We ran HSE06, with r²SCAN's spin-orbit correction on Bi2Mg8Te5 [I-4m2] and found that its calculated absorber band gap in the cell is 1.03 eV.

We ran HSE06, with r²SCAN's spin-orbit correction on tetragonal CdAlSiAs3 [I-42d] (light: lamp, lifetime: 1, gap: HSE06, bands: semilocal) and found that its calculated absorber band gap in the cell is 1.64 eV.

We ran HSE06, with r²SCAN's spin-orbit correction on Sb2S3 [Pnma] (light: 638, lifetime: 1, gap: HSE06, bands: semilocal) and found that its calculated absorber band gap in the cell is 1.60 eV. Experimentally, it has a band gap of 1.7 eV (orthorhombic stibnite, single crystal, optical absorption).

When tetragonal Ca3ScPS3 [P4/mmm] (light: sun, lifetime: 1, gap: HSE06, bands: semilocal) is calculated with HSE06, without spin-orbit coupling, the calculated absorber band gap in the cell is 0.80 eV.

We ran HSE06, with r²SCAN's spin-orbit correction on In4AlP5 [I-4] (light: lamp, lifetime: 1, gap: HSE06, bands: semilocal) and found that its calculated absorber band gap in the cell is 1.84 eV. Measurements on Al0.2In0.8P (P63mc) find a band gap of 1.8 eV (nanostructure, 300 K, broad cathodoluminescence peak assigned to the shell).

We ran HSE06, with r²SCAN's spin-orbit correction on tetragonal CdGeN2 (cadmium germanium nitride) [P4_12_12] and found that its calculated absorber band gap in the cell is 2.17 eV.

When MgZn3Se4 [I-42m] is calculated with HSE06, with r²SCAN's spin-orbit correction, the calculated absorber band gap in the cell is 2.56 eV.

When tetragonal CuInSiSe4 [I-4] (light: 638, lifetime: 1, gap: HSE06, bands: semilocal, shift: -0.3) is calculated with HSE06, with r²SCAN's spin-orbit correction and a shift set by hand (remark: with an input set by hand), the calculated absorber band gap in the cell is 1.80 eV.

We ran G0W0@r²SCAN, with r²SCAN's spin-orbit correction on cubic PbMg2O4 [Fd-3m] (light: lamp, lifetime: 1, gap: G0W0, bands: semilocal) and found that its calculated absorber band gap in the cell is 2.66 eV.

We ran HSE06, with r²SCAN's spin-orbit correction and a shift set by hand on orthorhombic Ga3As2P [Imm2] (light: lamp, lifetime: 1, gap: HSE06, bands: semilocal, shift: 0.1) (remark: with an input set by hand) and found that its calculated absorber band gap in the cell is 1.74 eV.

We ran HSE06, with r²SCAN's spin-orbit correction on orthorhombic ZnInPTe [Pmn2_1] (light: sun, lifetime: 1, gap: HSE06, bands: semilocal) and found that its calculated absorber band gap in the cell is 1.51 eV.

We ran HSE06, with r²SCAN's spin-orbit correction on tetragonal Ca2PbTe3 [P4/nmm] and found that its calculated absorber band gap in the cell is 0.91 eV.

We ran HSE06, with r²SCAN's spin-orbit correction on CdZnS2 [Pna21] (light: 405, lifetime: 1, gap: HSE06, bands: semilocal) and found that its calculated absorber band gap in the cell is 2.64 eV.

We ran HSE06, with r²SCAN's spin-orbit correction on tetragonal ordered Cd0.2Zn0.8Te [I-4m2] (light: lamp, lifetime: 1, gap: HSE06, bands: semilocal) and found that its calculated absorber band gap in the cell is 1.74 eV.

When chalcopyrite InAlAs2 [I-42d] (light: sun, lifetime: 1, gap: HSE06, bands: semilocal) is calculated with HSE06, with r²SCAN's spin-orbit correction, the calculated absorber band gap in the cell is 1.48 eV.

We ran HSE06, with r²SCAN's spin-orbit correction on monoclinic Bi2Mg10Te7 [P2_1] (light: 520, lifetime: 1, gap: HSE06, bands: semilocal) and found that its calculated absorber band gap in the cell is 1.69 eV.

When tetragonal CdBeSe2 [I-42d] (light: 450, lifetime: 1, gap: HSE06, bands: semilocal) is calculated with HSE06, with r²SCAN's spin-orbit correction, the calculated absorber band gap in the cell is 2.72 eV.

We ran HSE06, with r²SCAN's spin-orbit correction on tetragonal LaTaN2S [P4mm] (light: lamp, lifetime: 1, gap: HSE06, bands: semilocal) and found that its calculated absorber band gap in the cell is 1.60 eV.

When orthorhombic In4Ga3P3Se6 [F222] (light: sun, lifetime: 1, gap: HSE06, bands: semilocal) is calculated with HSE06, with r²SCAN's spin-orbit correction, the calculated absorber band gap in the cell is 1.30 eV.

We ran HSE06, with r²SCAN's spin-orbit correction on tetragonal Mg2HgCdTe4 [I-4] (light: lamp, lifetime: 1, gap: HSE06, bands: semilocal) and found that its calculated absorber band gap in the cell is 1.74 eV.

We ran G0W0@r²SCAN, with r²SCAN's spin-orbit correction on chalcopyrite lithium indium ditelluride [I-42d] (light: 520, lifetime: 1, gap: G0W0, bands: semilocal) and found that its calculated absorber band gap in the cell is 2.49 eV. Experimentally, LiInTe2 (I-42d) has a band gap of 1.5 eV (tetragonal, direct).

We ran HSE06, with r²SCAN's spin-orbit correction on AgAl3As2Se2 [P-4m2] (light: 520, lifetime: 1, gap: HSE06, bands: semilocal) and found that its calculated absorber band gap in the cell is 2.02 eV.

We ran HSE06, with r²SCAN's spin-orbit correction on tetragonal ordered Mg0.25Cd0.75S [I-42m] (light: 450, lifetime: 1, gap: HSE06, bands: semilocal) and found that its calculated absorber band gap in the cell is 2.65 eV.

When tetragonal CdZn3Si4As8 [P-4] (light: 638, lifetime: 1, gap: HSE06, bands: semilocal) is calculated with HSE06, with r²SCAN's spin-orbit correction, the calculated absorber band gap in the cell is 1.73 eV.

When orthorhombic Ba2Sr2BiSbTe [I2_12_12_1] (light: sun, lifetime: 1, gap: HSE06, bands: semilocal) is calculated with HSE06, with r²SCAN's spin-orbit correction, the calculated absorber band gap in the cell is 1.26 eV.